Simulation summary

When Hf3ZrO8 in P-4m2 (-3% biaxial strain in the (001) plane, other dimensions held) is calculated with PBE (remark: doubtful), the smallest first-neighbour distance of oxygen is 2.053 angstrom.
We ran PBEsol on tetragonal Mo1 S4 Sn1 in P-4m2 (on the lattice of HfSnS4) and found that its density of states within about 0.2 eV of the Fermi energy is 0.874 states/eV per atom.
We ran PBEsol on hexagonal Cs1 O2 Y1 in P6₃/mmc (at 1.5 GPa) and found that its volume is 18 Å³/atom.
We ran HSE06@PBE on monoclinic Ge1 Hf1 N4 Sn2 in Cm (+3.6% shear strain between [100] and [010]) and found that its calculated lowest direct bandgap is 2.314 eV.
We ran PBE+U on monoclinic Bi3 Fe4 La1 O12 in Pm and found that its E_form is -2.0 eV atom⁻¹.
We ran PBE+D3(BJ) on β-GaS in P63/mmc (-0.8% biaxial strain in the (0001) plane) and found that its length of lattice vector a is 3.560 angstrom, its lattice parameter c is 15.45 angstrom, its crystal density is 3.987 g/cm3, its mean nearest-neighbour distance is 2.333 angstrom, its smallest first-neighbour distance of sulfur is 2.333 angstrom and its longest S–X distance (X = first-shell neighbor) is 2.333 angstrom. Experimentally, unstrained GaS (P63/mmc) has a density of 3.86 g/cm³ (298 K). Experimentally, unstrained GaS (hexagonal, layered, P63/mmc) has a = 3.59, c = 15.49 Å.
We ran PBE on Ga4P2AsSb in R3m (on the lattice of In4P2AsSb) (remark: doubtful: the gap is so narrow that the bands may be crossed or inverted) and found that its calculated lowest direct bandgap is 0.110 eV.
When monoclinic O2 Si1 in C2/c (-4.5% uniaxial strain along [010]) is calculated with GLLB-SC (remark: doubtful), the harmonic average of the effective mass of holes over crystal directions is 4.202 m_e.
When monoclinic Bi4 S1 Sb2 Te8 in C2/m is calculated with LDA, the calculated VBM–CBM gap is 0.2 eV.
We ran LAK on TiO2 in Fd-3m (-2.4% biaxial strain in the (001) plane) and found that its CBM effective mass is 1.04 m_e. Measurements on unstrained TiO2 (anatase, I41/amd) find an electron mass of 1 m_e (single crystal).
We ran r2SCAN on tetragonal K1 La1 Se6 Sn2 in P4/mmm and found that its E_form is -0.9 eV atom⁻¹.
When tetragonal Fe2 Ge2 La1 in I4/mmm is calculated with PBEsol, the calculated VBM–CBM gap is 0.0 eV. In experiments on it, the band gap is 0 eV (a metal, no gap).
When tetragonal Cd1 Mg2 O6 Sn3 in P4mm is calculated with PBE+D3(BJ), the harmonic average of the effective mass of holes over crystal directions is 1.199 m_e.
We ran r2SCAN on zinc-blende HgSe in F-43m and found that its volume is 30 Å³/atom. Measurements on it find a volume of 27.98 Å³/atom (diffraction).
We ran PBEsol on InGaAlN3 in P3m1 (+0.75% biaxial strain in the (0001) plane) and found that its calculated VBM–CBM gap is 0.6 eV.
When trigonal Pt1 S6 Sn2 in P-3m1 is calculated with LDA, the CBM effective mass is 0.40 m_e.
When a freestanding sheet of S1 Se1 Sn1 is calculated with r2SCAN, the harmonic average of the effective mass of holes over crystal directions is 0.508 m_e.
We ran SevenNet-0 (machine-learned potential) on monoclinic Ag1 Na1 O4 Sc2 in C2/m and found that its bulk modulus K is 99 GPa.
When ZrTaSi2 in Pmc21 is calculated with LAK (remark: doubtful: it includes the strain energy of another functional's geometry), the E_form is -0.6 eV atom⁻¹.
When WVSi2 in Pmm2 is calculated with r2SCAN+rVV10, the volume is 14 Å³/atom.
We ran WC on orthorhombic LaInO₃ and found that its calculated VBM–CBM gap is 2.6 eV.
When K2NaAsCl6 in Fm-3m (at 4 GPa) is calculated with HSE06@PBE, the calculated lowest direct bandgap is 4.271 eV.
When CaMgZn4As4 in P2/m (-1.2% biaxial strain in the (001) plane) is calculated with LDA+U, the strain energy is 2.774 meV per atom and the mean in-plane stress (negative in compression) is -1.853 GPa.
We ran r2SCAN+rVV10 on tetragonal F4 H4 N1 Sc1 in I4/mcm (remark: doubtful: it includes the strain energy of another functional's geometry) and found that its E_form is -2.3 eV atom⁻¹. When F4 H4 N1 Sc1 (phase not stated) is measured, the formation enthalpy is -2163 kJ/mol (298 K).